Formula, Symmetry, expt., Theory, Remark, Result
MnSiO3, P21/c, bulk modulus 102 GPa (clinopyroxene P21/c), "BLYP, Reuss's bound, as under hydrostatic pressure", -, bulk modulus 112 GPa
alpha-Bi₂O₂(SeO₃), -, -, r2SCAN0, -, theoretical minimum direct band gap 5.35 eV
cubic perovskite potassium manganese fluoride, "Pm3̄m, cubic", -, PBE, in its own antiferromagnetic order, net spin moment 0.00 Bohr magnetons per atom
rutile-type magnesium hydride, -, formation enthalpy -76.1 kJ/mol (298 K), HSE06+D3, -, formation energy per atom -0.25 eV atom⁻¹
tetragonal gold(I) iodide, "P4₂/ncm, tetragonal", volume 32.48 Å³/atom (diffraction), BEEF-vdW, it relaxed far from the starting structure, V/N 42.1 A^3/atom
monoclinic lithium zirconate, -, "smallest direct gap 5.5 eV (powder, UV-vis diffuse reflectance)", HSE06+D3, -, theoretical minimum direct band gap 5.59 eV
cubic Laves phase LuAl2, Fd-3m, -, BLYP, -, formation energy per atom -0.47 eV atom⁻¹
orthorhombic chromium(III) oxychloride, "Pmmn, orthorhombic", "bulk modulus 29 GPa (orthorhombic FeOCl-type layered ambient phase, single crystal, single-crystal x-ray diffraction in diamond anvil cell)", "r2SCAN+D4, Reuss's bound, as under hydrostatic pressure", -, bulk modulus 28 GPa